{"formula": "MnVRb₂F₆", "sg": "Fm3̄m", "case": "Zr(V), 1 in 4", "xc": "GGA-PBEsol", "remark": "doubtful: two programs disagree under PBEsol", "substitution energy E_sub [eV]": 0.06}
{"formula": "Au₃Sb", "sg": "Pmmn", "xc": "HSE03", "calculated band gap E_g [eV]": 0.00}
{"formula": "Zn₃LaGe", "sg": "Fmm2", "xc": "GGA-PBEsol", "volume [Å^3/atom]": 18.7}
{"formula": "Mg2Sc2Zr", "case": "(001) film, about 11 Å thick (on the ordered crystal's own axes)", "xc": "GGA-PBEsol", "electronic DOS in a window of about ±0.2 eV centered on the Fermi energy [states/eV per atom]": 1.147}
{"formula": "Mn₂SrF₆ (010)", "sg": "C2/m", "case": "8.1 Å film", "xc": "HSEsol", "remark": "not the ground state", "maximum site-projected spin moment [μ_B]": 4.430}
{"formula": "stannous sulfide (SnS)", "sg": "Cmc2₁", "xc": "rVV10", "calculated band gap E_g [eV]": 0.85, "lab value": "SnS (orthorhombic layered, Pnma): band gap 1.15 eV (80 K, optical absorption)"}
{"formula": "rock-salt zinc monoxide", "case": "Na(Zn), 1 in 27", "xc": "PET-OMat-S+D3(BJ) (machine-learned potential)", "substitution energy E_sub [eV]": -0.59}
{"formula": "Hg2Zn2S3Se", "sg": "Cm", "case": "(010) surface, 10.0 Å film", "xc": "HSE", "calculated band gap E_g [eV]": 2.19}
{"formula": "ordered In₀.₅Ga₀.₅Sn", "sg": "P4/mmm", "xc": "DFT-LDA", "remark": "doubtful: the k-mesh, or the interpolation on it, may be too coarse", "electronic DOS in a window of about ±0.4 eV centered on the Fermi energy [states/eV per atom]": 0.396}
{"formula": "LaAu2ZnGa", "sg": "I-4m2", "case": "(100) surface, 4.3 Å film", "xc": "HSE", "calculated band gap E_g [eV]": 0.00}
{"formula": "Ir₃Ca₅O₁₂", "sg": "P6̄2m", "case": "Mn(Ir), 1 in 6", "xc": "r²SCAN", "unit-cell edge length a [angstrom]": 9.374, "lattice constant c [angstrom]": 3.185, "average distance from the dopant site to its 6 nearest neighbors [angstrom]": 1.946, "atomic volume change ΔΩ/Ω_0 [%]": -0.441}
{"formula": "NiBa₂N₂ (001)", "sg": "I4/mmm", "case": "12.6 Å film", "xc": "HSE", "ionization potential (IP) [eV]": 2.18}
{"formula": "ordered In₀.₂₅Al₀.₁₂₅Ga₀.₆₂₅P₀.₇₅Sb₀.₂₅", "sg": "Pm", "xc": "M05", "calculated band gap E_g [eV]": 0.96}
{"formula": "Al₅CuNi₂Ti₂", "sg": "P4/mbm", "xc": "HSE", "remark": "doubtful: it includes the strain energy of another functional's geometry", "ΔE_f [eV/atom]": -0.46}
{"formula": "Bi₂FeF₈ (100)", "sg": "C2/m", "case": "9.3 Å film", "xc": "HISS", "CBM depth below vacuum [eV]": 2.50}
{"formula": "GaNiPu", "sg": "P31m", "case": "Ta(Pu), 1 in 9", "xc": "GGA-PBEsol", "remark": "not the ground state", "electronic DOS in a window of about ±0.4 eV centered on the Fermi energy [states/eV per atom]": 1.988, "spin polarization near E_F [%]": 71.19, "net spin magnetization integrated over the cell [μ_B]": 39.39, "maximum site-projected spin moment [μ_B]": 4.588}
{"formula": "TiPt5Au3", "sg": "Imm2", "xc": "SevenNet-0 (machine-learned potential)", "B_0 [GPa]": 207}
{"formula": "Cd₃SeTe₂ (010)", "sg": "Cc", "case": "13.5 Å film", "xc": "HSE", "calculated band gap E_g [eV]": 1.90}
{"formula": "Zr₃Hf₂Sb₃", "sg": "P6₃/mcm", "case": "neutral Hᵢ, 32-atom cell", "xc": "optB88-vdW", "electronic DOS in a window of about ±0.4 eV centered on the Fermi energy [states/eV per atom]": 0.757}
{"formula": "AuPd₂Zr", "sg": "I4/mmm", "xc": "GGA-PBEsol", "second-order elastic constant C13 [GPa]": 147.8, "second-order elastic constant C33 [GPa]": 272.9, "second-order elastic constant C44 [GPa]": 94.20, "Poisson's ratio (Hill)": 0.321, "polycrystalline longitudinal sound velocity [km/s]": 4.780, "transverse sound velocity v_t of the polycrystalline aggregate [km/s]": 2.453}
{"formula": "Ni₅Mn (100)", "sg": "Cmmm", "case": "3.5 Å film", "xc": "vdW-DF-cx", "remark": "doubtful: it includes the strain energy of another functional's geometry", "E_surf [J m⁻²]": 2.94}
{"formula": "Cu₃SrSi₂", "sg": "P6₃/mmc", "xc": "HISS", "electronic DOS in a window of about ±0.4 eV centered on the Fermi energy [states/eV per atom]": 0.326}
{"formula": "Y₅Ge₃", "sg": "P6₃/mcm", "case": "Sc(Ge), 8.33% Sc", "xc": "r2SCAN+SOC", "electronic DOS in a window of about ±0.4 eV centered on the Fermi energy [states/eV per atom]": 0.703}
{"formula": "zinc-blende cadmium(II) telluride", "case": "Fe(Cd), 1 in 16", "xc": "PBEsol+SOC", "net spin magnetization integrated over the cell [μ_B]": 3.986, "maximum site-projected spin moment [μ_B]": 3.185, "largest orbital moment magnitude on any atom [μ_B]": 0.131}